When Rb4Ga4SiBr12 (space group R3) is calculated with r2SCAN+rVV10, the volume is 35.4 Å³ per atom. We ran r2SCAN+D4 on Ag2TeBr6 (space group R-3) and found that its volume is 29.6 Å³ per atom. We ran DFT (PBEsol) on HfH (hafnium monohydride) (space group R-3m) and found that its volume is 12.3 Å³ per atom. We ran r2SCAN meta-GGA on LiLa2Ga (space group Fm-3m) and found that its volume is 27.5 Å³ per atom. When B2 rubidium chloride is calculated with r2SCAN+rVV10, the volume is 29.4 Å³ per atom. Measurements on RbCl (Fm-3m) find a volume of 35.60 Å³/atom (diffraction). We ran r2SCAN meta-GGA on Sc2O2(OH)F (space group Pm) and found that its volume is 10.8 Å³ per atom. We ran DFT (PBEsol) on Zr2Ag (space group I4/mmm) and found that its volume is 20.6 Å³ per atom. Measurements on Zr2Ag (I4/mmm) find a volume of 21.08 Å³/atom (diffraction). We ran r2SCAN meta-GGA on hexagonal lanthanum chloride and found that its volume is 27.0 Å³ per atom.